DFT results

LiFeCl₄ (space group Cmmm) by WC (remark: not the ground state) => largest local spin magnetic moment μ_spin 3.699 Bohr magnetons
Au₂SO₄ (space group Fddd) by PBE+D3(BJ) => lowest ω_opt(Γ) (< 0 if imaginary) 18.21 cm-1
WSSe, sheet by HSE06@PBE => theoretical electronic band gap 2.1 eV
NaNO2 (space group Imm2), +1.5% shear strain between [001] and [100] by GW (G₀W₀@PBE) => theoretical electronic band gap 6.5 eV [experimental value: unstrained NaNO2 (Imm2): optical gap = 3.14 eV (293.15 K, optical absorption edge)]
Ru₂CoNiSi₈ (space group R3̄m) by DFT-PBE => a-axis lattice constant 3.833 angstrom, c-axis length 39.96 angstrom, ρ 5.333 g/cc, mean distance to the closest neighbouring atom 2.340 angstrom
InGaPAs (space group R3m), lattice parameters set to InGaPSb values by PBE+D3(BJ) => bulk modulus B0 37 GPa
cubic BaSnO₃, uniaxial strain ε = -1.5% along [110] by DFT-PBEsol => strain energy per atom 2.521 meV atom⁻¹, uniaxial tensile stress (negative in compression) -3.743 GPa
WMoS2Se2 (space group P-6m2), +1% biaxial strain in the (0001) plane by PBE+D3(BJ) => theoretical electronic band gap 0.7 eV [experimental value: WMoS2Se2 (alloy, P63/mmc): optical gap = 1.74 eV (nanostructure, UV-Vis absorbance)]